Within r²SCAN, SrNiGa6 (P4/mmm) is found to have a total magnetic moment per atom of 0.00 μ_B/atom.
ZnPrRbS3 (Pnma) was studied in HSE06, where its ω_max(Γ) in HSE06 without LO-TO splitting equals 323 1/cm, its HSE06 integrated intensity of the strongest infrared band equals 423 km/mol per formula unit, its ΣI_IR/V (all modes, HSE06) equals 14.37 km/mol per Å³, its fraction of the total IR intensity in the strongest line (HSE06) equals 20 % and its HSE06 frequency of the most intense IR mode equals 205 1/cm.
In2BiTe4 (I4/m) was studied in r2SCAN+rVV10, where its total magnetic moment per atom equals 0.00 μ_B/atom.
SnIn (P4/mmm) was studied in r2SCAN+rVV10, where its plasma frequency for light polarized along a equals 10.75 eV, its plasma frequency for light polarized along b equals 10.75 eV, its plasma frequency along the c axis equals 9.64 eV and its largest principal value of the plasma frequency tensor equals 10.75 eV.
Within r²SCAN, spinel magnesium indium sulfide is found to have a total magnetic moment per atom of 0.00 μ_B/atom.
YScTe2SeS (P1) (temperature: 600, bands: hse06, carriers: holes, doping: 19) was studied in perturbation theory (r2SCAN), where its high-frequency dielectric constant used as input to AMSET equals 29.9.
Within r²SCAN, BiPb (P63/mmc) is found to have a density of 10.11 g cm⁻³, an E_coh per atom of 2.47 eV/atom and a DOS at EF of 0.595 per eV per atom.
Within r²SCAN, Be4SiP4 (P-43m) is found to have an E_form of -0.25 eV/atom.
Within r²SCAN, orthorhombic magnesium germanium nitride (Pna21) (temperature: 300) is found to have a phonon thermal conductivity κph in the direction where it is highest, from the Boltzmann equation with r2SCAN at 300 K of 67.63 W m⁻¹ K⁻¹, a r2SCAN-BTE orientationally averaged lattice thermal conductivity at 300 K in the isotopically pure limit of 72.30 W m⁻¹ K⁻¹, a 4ph scattering rate Γ_4ph normalised by the total rate for heat-carrying modes at 300 K (BTE with r2SCAN force constants) of 1.8 %, a Λ at κ_cum/κL = 0.5 (r2SCAN phonon BTE, 300 K) of 281.9 nm, a κph,a (300 K, r2SCAN BTE) of 62.66 W m⁻¹ K⁻¹ and a component of the lattice thermal conductivity tensor along b at 300 K (DFT-r2SCAN, BTE) of 66.20 W m⁻¹ K⁻¹.
HfTi2B6 (P6/mmm) (spin-orbit: if heavy) was studied in the Boltzmann equation for a metal (on r2SCAN's electron-phonon coupling, with PBEsol's spin-orbit correction), where its ρph(300 K) from r2SCAN with any SOC correction equals 6.97 μΩ cm, its phonon-limited resistivity at 300 K along the most conductive direction (r2SCAN, with any spin-orbit correction) equals 6.20 μΩ cm, its resistivity along the most resistive direction divided by that along the least resistive (r²SCAN, any spin-orbit correction included) equals 1.50, its electron mean free path λ at 300 K (r2SCAN, with any SOC correction) equals 37.1 nm and its Drude relaxation time at 300 K (r2SCAN, with any spin-orbit correction) equals 47.9 fs.
The (001) surface of LaIr2BeSi (I4mm) was studied in r²SCAN, where its γ_surf equals 1.35 J m⁻².
MgBe2Ti4N6 (P3m1) was studied in r²SCAN, where its theoretical E_gap equals 0.00 eV.
Within r²SCAN, the (311) surface of Sc2TcAl (Fm-3m) is found to have a work function Φ of 3.54 eV.
Rh4YB4 (P42/n) was studied in linear response in r2SCAN, where its electron-phonon interaction constant λ equals 0.32. In the lab, Rh4YB4 (P42/nmc) shows an electron–phonon coupling constant of 0.69 (by McMillan's formula, from Tc and Debye temperature).
Sr5Al2Sb6 (Pbam) was studied in r2SCAN+rVV10, where its average volume per atom equals 32.6 Å³/atom.
InSbSe (Pm) was studied in G0W0 from r2SCAN (with r2SCAN's spin-orbit coupling added), where its theoretical G0W0+SOC direct band gap equals 1.83 eV and its theoretical difference between the direct and fundamental band gaps (G0W0+SOC) equals 0.27 eV.
chalcopyrite SnBeP2 was studied in r²SCAN, where its density equals 3.96 g cm⁻³, its energy above the lowest-energy combination of other phases equals 5 meV/atom and its E_coh per atom equals 3.75 eV/atom.
Within r²SCAN, YSrLiH4F2 (I4mm) is found to have an average volume per atom of 13.3 Å³/atom.
Within r2SCAN+rVV10, WCu2Te4 (I-42m) (temperature: 300) is found to have a phonon thermal conductivity κph in the direction where it is highest, from the Boltzmann equation with r2SCAN at 300 K of 4.56 W m⁻¹ K⁻¹, a r2SCAN-BTE orientationally averaged lattice thermal conductivity at 300 K in the isotopically pure limit of 3.53 W m⁻¹ K⁻¹, a 4ph scattering rate Γ_4ph normalised by the total rate for heat-carrying modes at 300 K (BTE with r2SCAN force constants) of 9.4 %, a Λ at κ_cum/κL = 0.5 (r2SCAN phonon BTE, 300 K) of 55.7 nm, a κph,a (300 K, r2SCAN BTE) of 4.56 W m⁻¹ K⁻¹ and a component of the lattice thermal conductivity tensor along b at 300 K (DFT-r2SCAN, BTE) of 4.56 W m⁻¹ K⁻¹.
Within r2SCAN+rVV10, Pb2AgLi3Te4 (P3m1) is found to have a modulus of rigidity of 18 GPa and an elastic modulus of 47 GPa.
LiPd3H4 (I4/mmm) was studied in r²SCAN, where its compression modulus equals 141 GPa.
Within Boltzmann equation in the hybrid HSE06, paratellurite (tellurium dioxide) is found to have a κC/(κP + κC) at 300 K (phonon BTE, HSE06) of 10.00 %, a lattice thermal conductivity anisotropy ratio κ_max/κ_min at 300 K (BTE, HSE06) of 1.05, a phonon thermal conductivity κph in the direction where it is lowest, from the Boltzmann equation with HSE06 at 300 K of 3.11 W m⁻¹ K⁻¹, a mode-averaged relative phonon linewidth ⟨Γ/ω⟩ (HSE06 + BTE, 300 K) of 3.20 % and a directionally averaged HSE06 κL at 300 K of 3.2 W m⁻¹ K⁻¹. Measurements on it find a thermal conductivity of 3 W/(m K) (paratellurite, single crystal).
V4KO10F (Cm) was studied in r²SCAN, where its compression modulus equals 37 GPa.
Nb2FeCoSnSb (R3m) was studied in r2SCAN+rVV10, where its modulus of rigidity equals 89.3 GPa and its elastic modulus equals 230 GPa.
Ti2O2N (Immm) was studied in r²SCAN, where its energy above the lowest-energy combination of other phases equals 5 meV/atom and its DOS at EF equals 0.28 per eV per atom.
ZrVO3 (R3c) was studied in r2SCAN+U, where its theoretical Kane energy EP of the lowest direct interband transition equals 0.10 eV, its theoretical blueshift of the optical absorption onset from the electronic band gap equals 0.16 eV, its birefringence at 589 nm equals 0.224 and its real part of the complex refractive index at 589 nm equals 2.96.
Within r2SCAN, harmonic, GaNiTa (F-43m) (element: Ni) is found to have a min ω_opt(Γ) (r2SCAN, < 0 if imaginary) of 203 1/cm, a maximum Γ-point phonon frequency ω_max (r²SCAN, no non-analytic term correction) of 274 1/cm, a softest cell-doubling zone-boundary phonon in r2SCAN (imaginary frequencies given as negative) of 113 1/cm, a most negative vibrational frequency with the r2SCAN meta-GGA (0 if all frequencies are real) of 0 1/cm, an upper limit of the r2SCAN phonon spectrum of 305 1/cm and a r2SCAN phonon frequency averaged over all modes of 196 1/cm.
MgZnS2 (P-4m2) (temperature: 300, grain: 20) was studied in Boltzmann equation in PET-MAD, on a structure that the potential relaxed and DFT didn't, where its direction-averaged κL for 20 nm grains at 300 K from the phonon BTE with an MLIP equals 4.90 W m⁻¹ K⁻¹.
RhSbAs (P21/c) was studied in r²SCAN, where its total magnetic moment per atom equals 0.00 μ_B/atom.
Be2ZrHf3Ge2Te2 (P-6m2) (element: Ge) was studied in r2SCAN+rVV10, harmonic, where its min ω_opt(Γ) (r2SCAN, < 0 if imaginary) equals 74 1/cm, its maximum Γ-point phonon frequency ω_max (r²SCAN, no non-analytic term correction) equals 621 1/cm, its softest cell-doubling zone-boundary phonon in r2SCAN (imaginary frequencies given as negative) equals 37 1/cm, its most negative vibrational frequency with the r2SCAN meta-GGA (0 if all frequencies are real) equals 0 1/cm, its upper limit of the r2SCAN phonon spectrum equals 656 1/cm and its r2SCAN phonon frequency averaged over all modes equals 230 1/cm.
AlGaIn2Te4 (P3m1) was studied in r²SCAN, where its average volume per atom equals 34.7 Å³/atom.
the (11-21) Al4GaN5 surface (P3m1) was studied in r²SCAN (remark: may be polar), where its γ_surf equals 2.60 J m⁻².